Computed values

Cd5S3Se2 in I-4m2, +1% uniaxial strain along [001] / PBEsol / volume 26 Å³ per atom
BeSe in P4/nmm / LDA / volume 17 Å³ per atom
Bi3SnIn2Au4Sb2 in I-42m, #121 / r2SCAN+SOC / volume 27 Å³ per atom
intermetallic LaPtSn in P-6m2, #187 / PET-MAD-S 1.6 (machine-learned potential) / volume 25 Å³ per atom [observed: LaPtSn (Pnma): volume 23.63 Å³/atom (diffraction)]
Sn2Si2CGe3 in Amm2, #38, under uniaxial strain of -1.5% in the [001] direction / r2SCAN / volume 21 Å³ per atom
Sn6Se5Te in C2/m, #12 / r2SCAN / volume 28 Å³ per atom
ScPdCu2Ni2 in Imm2 / PBEsol / volume 13 Å³ per atom
CsK2I3 (cesium potassium iodide) in P-3m1, #164 / PBEsol / volume 47 Å³ per atom
NiB4 (nickel boride) in R-3m, #166, -2% equibiaxial strain in (0001) / HSE06 / volume 7 Å³ per atom
Ba4AuZn in P4/mmm / rVV10 / volume 42 Å³ per atom
L12 Co3Ti in Pm-3m, #221, -2.4% equibiaxial strain in (110) / r2SCAN (remark: doubtful) / volume 11 Å³ per atom [observed: unstrained Co3Ti (Pm-3m): volume 11.80 Å³/atom (diffraction)]
chalcopyrite ZnGeSb2 in I-42d / PBE0 / volume 29 Å³ per atom
CsLuSe2 (cesium lutetium selenide) in P63/mmc, #194 / MACE-MPA-0 (machine-learned potential) / volume 32 Å³ per atom
BaSrAl4O8 (barium strontium aluminum oxide) in P1, #1 / AM05 / volume 14 Å³ per atom
In3Ir2Ag in P4/mmm / PBEsol / volume 18 Å³ per atom
VNbMgO2F8 in Cm, #8 / LDA+U / volume 13 Å³ per atom
CuHf3N4 in Pm-3m / AM05 / volume 11 Å³ per atom
Sn2Pb2Se2STe in Pmmm, #47 / MACE-MPA-0 (machine-learned potential) / volume 30 Å³ per atom
Sn7C (tin carbide) in Pmm2, #25 / PBEsol / volume 29 Å³ per atom
GaAlCu2STe3 in P1, #1 / PET-MAD-S 1.6 (machine-learned potential) / volume 25 Å³ per atom
Cd3ZnTe4 (cadmium zinc telluride) in Amm2, #38, under uniaxial strain of -3% in the [100] direction / PET-OMat-S+D3(BJ) (machine-learned potential) / volume 33 Å³ per atom
Cd2Hg2ZnS5 in Cm / PET-MAD-S 1.6 (machine-learned potential) / volume 24 Å³ per atom
intermetallic Ni2CuIn in P4/mmm, #123 / LDA / volume 12 Å³ per atom
B5N3PAs in Imm2, #44, +3% equibiaxial strain in (100) / GFN1-xTB (tight binding) / volume 9 Å³ per atom
CuAuAl2S4 (copper gold aluminum sulfide) in I-4, #82 / PBEsol / volume 19 Å³ per atom
CsInCl2 (cesium indium chloride) in R-3m, #166 / PET-MAD-S 1.6 (machine-learned potential) / volume 37 Å³ per atom
SnNb2S3Se3 in P3m1, #156 / rVV10 / volume 23 Å³ per atom
Sb2Se2Te in R-3m, #166 / r2SCAN+D3(BJ) / volume 29 Å³ per atom [observed: Sb2Se2Te (R3m): volume 28.79 Å³/atom (diffraction)]
intermetallic AgLaCuGa2 in I-4m2, #119 / AM05 / volume 19 Å³ per atom
Y4AsP2Se in P2/m / r2SCAN+SOC / volume 24 Å³ per atom
chalcopyrite zinc silicon arsenide / r2SCAN / volume 21 Å³ per atom
Nb2Ta2AsN3 in Pmm2, #25 / HSE06 / volume 12 Å³ per atom